In experiments on unstrained Ta2Co (I4/mcm), a = 6.116, c = 4.969 Å (diffraction). Ta2Co intermetallic in I4/mcm (ε_[110] = +3%, uniaxial) was studied in r2SCAN, where its unit-cell parameter a equals 6.121 Å, its length of lattice vector c equals 4.952 Å, its theoretical density equals 15.08 g/cm³, its mean nearest-neighbour (NN) spacing equals 2.564 Å, its distance from cobalt to the closest atom in its first coordination shell equals 2.476 Å and its longest Co bond length in the first coordination shell equals 2.643 Å.